Computed values

BaSrMgP<sub>2</sub> (space group Cmc2<sub>1</sub>) by HSE06 => calculated band gap 1.8 eV
Ag2CuPO4 (space group P1) by r2SCAN => optical dielectric constant calculated with r2SCAN 4.94
RbIn5Te8 (space group I-4m2), temperature: 600, bands: hse06, carriers: holes, doping: 19 by AMSET without the carriers' screening of phonons (r2SCAN's bands fitted to HSE06's, with spin-orbit coupling) => hole mobility at 600 K (AMSET) 4 cm²/Vs, second-best-axis μ<sub>p</sub> at 600 K computed with AMSET 5 cm²/Vs, polar optical phonon (POP) fraction of intrinsic hole scattering at 600 K 94 %, Fröhlich scattering rate for holes in the pristine material at 600 K 390.5 per ps, hole mobility at p = 10¹⁹ cm⁻³ and 600 K (AMSET) 3 cm²/Vs, AMSET electrical conductivity at 600 K for a hole concentration of 10¹⁹ cm⁻³ 5 S/cm
Mg<sub>3</sub>Mn<sub>5</sub>O<sub>4</sub>(BO<sub>3</sub>)<sub>4</sub> (space group P1) by r2SCAN+U => formation enthalpy -2.5 eV per atom
CaBi<sub>2</sub>O<sub>4</sub> (0001) surface (space group R-3m) by r2SCAN+rVV10 => E<sub>vac</sub> − E<sub>VBM</sub> 4.7 eV
Sr7Zr4Nb4O24 (space group R3) by PBEsol => cell volume per atom 14 A^3/atom
ErSiS (space group P3m1) by r2SCAN (remark: 4f moments left out) => net magnetic moment μ 0.0 Bohr magnetons per atom
Ag2Zn2GeSiTe6 (space group P21) by r2SCAN => K<sub>0</sub> 26 GPa
CoAl3O6 (space group R3) by r2SCAN => volumetric mass density 4.60 g/cc, formation energy ΔE<sub>cp</sub> relative to the most competing phases 24 meV/atom, cohesive energy of the solid 6.04 eV per atom
Sc<sub>2</sub>PdB<sub>3</sub>C<sub>3</sub>Bi (10-17) surface (space group R3) by r2SCAN => surface energy 1.4 J/m2
B<sub>2</sub>O<sub>3</sub> (space group Aea2) by r2SCAN => cell volume per atom 7 A^3/atom; vs lab value: B2O3 (P3121): volume 9.05 Å³/atom (diffraction)
Fe<sub>3</sub>Si (211) surface (space group Pm-3n) by r2SCAN => vacuum work function 4.3 eV